Simulation summary

Crystal	measured	Method	Formation enthalpy [eV per atom]
pyrochlore-type PbTiO3	PbTiO3 (P4mm): formation enthalpy = -1191 kJ/mol, or -2.468 eV/atom (single crystal, 298 K, Knudsen effusion mass spectrometry with DSC heat capacities)	PBE	-2.12